* orthorhombic Ag2SiSe3 (100) [Cmc2_1], 18.0 Å film: revTPSS ionisation energy 5.35 eV
* hexagonal MgPbSSe (11-20) [P-6m2], 4.0 Å film: DFT (LDA) ionisation energy 5.45 eV
* trigonal CsPbBiCl6 (11-20) [P312], 11.0 Å film: PBEsol+D3(BJ) ionisation energy 6.86 eV
* cubic KBaHgSb (110) [F-43m], 11.6 Å film: DFT-HSE06 ionisation energy 3.16 eV
* hexagonal LiBaBi (11-20) [P6_3/mmc], 9.9 Å film: DFT-HSE06 ionisation energy 3.36 eV
* cubic TiRhAs (110) [F-43m], 8.2 Å film: SCAN+rVV10 ionisation energy 4.26 eV
* monoclinic YBiO4 (001) [P2/c], 10.9 Å film: DFT-r2SCAN ionisation energy 7.58 eV
* monoclinic Rb2AgCl7 (010) [C2/m], 13.7 Å film: r²SCAN+D3(BJ)-ATM ionisation energy 7.20 eV
* orthorhombic Ag2HgGeS2Se2 (110) [Fmm2], 8.6 Å film: DFT-PBEsol ionisation energy 5.72 eV
* orthorhombic ScAgSe2 (100) [P2_12_12_1], 7.9 Å film: DFT-HSE06 ionisation energy 6.17 eV
* GaAlSe2, sheet: DFT-r2SCAN (remark: doubtful) ionisation energy 5.70 eV
* tetragonal KAg2VO4 (100) [I-42m], 11.6 Å film: DFT-r2SCAN ionisation energy 5.45 eV
* PbAl2ZrO6 [P-3m1], (11-20) surface, 6.9 Å film: DFT-HSE06 ionisation energy 5.13 eV
* SnSiO4 [Cmmm], (010) surface, 12.9 Å film: DFT-r2SCAN ionisation energy 7.56 eV
* ZrSHBr, neutral zirconium vacancy defect in a sheet, 48-atom cell: HISS (remark: doubtful) ionisation energy 5.61 eV
* Th2S2SeH2, cerium substituting for thorium in a sheet, 25% Ce: DFT-HSE06 (remark: doubtful) ionisation energy 7.88 eV
* tetragonal Cs2CaCl2I2 (100) [I4/mmm], 10.8 Å film: PBEsol+D3(BJ) ionisation energy 5.15 eV
* monoclinic Li2PbGeS3Se (010) [Cm], 13.8 Å film: HSE03 ionisation energy 5.52 eV
* trigonal InGaTe (11-20) [P3m1], 4.2 Å film: HSE12 (remark: doubtful: this k-mesh is coarse for a metal) ionisation energy 4.48 eV
* SrI2 [Pbca], (010) surface, 15.2 Å film: HISS ionisation energy 7.50 eV
* tetragonal BaCuSeF (100) [P4/nmm], 4.2 Å film: DFT-PBEsol ionisation energy 3.63 eV [experimental value: BaCuSeF (P4/nmm): ionisation energy 5.17 eV (film, XPS/UPS)]
* orthorhombic SrCaZnP2 (100) [Cmc2_1], 8.2 Å film: DFT-r2SCAN ionisation energy 3.68 eV
* AuAsO4 [I-4], (100) surface, 12.1 Å film: TASK ionisation energy 8.20 eV
* tetragonal GaAl4As2Sb3 (100) [I-4m2], 6.3 Å film: DFT-HSE06 ionisation energy 5.25 eV
* Rb2NiH4, film with its surfaces parallel to the (100) planes, about 9 Å thick (on the ordered crystal's own axes), with Cl for the outermost H: DFT-r2SCAN ionisation energy 5.57 eV
* NaAlSe2 [I-42d], (110) surface, 7.0 Å film: revTPSS ionisation energy 5.47 eV
* orthorhombic K2PdS2 (100) [Immm], 10.8 Å film: DFT (LDA) ionisation energy 3.22 eV
* LuAgTe2 [P-421m], (100) surface, 3.4 Å film: WC ionisation energy 4.96 eV
* monoclinic SnGeSeTe (010) [Cc], 4.2 Å film: DFT-PBEsol ionisation energy 4.72 eV
* monoclinic Zn5SeTe4 (010) [Cm], 6.4 Å film: BEEF-vdW ionisation energy 5.53 eV
* monoclinic LaY3S6 (010) [P2_1/m], 6.0 Å film: DFT-HSE06 ionisation energy 6.45 eV
* rhombohedral AcFBrI [R3m], 2D slab, 2 layers: optB86b-vdW (remark: doubtful) ionisation energy 6.70 eV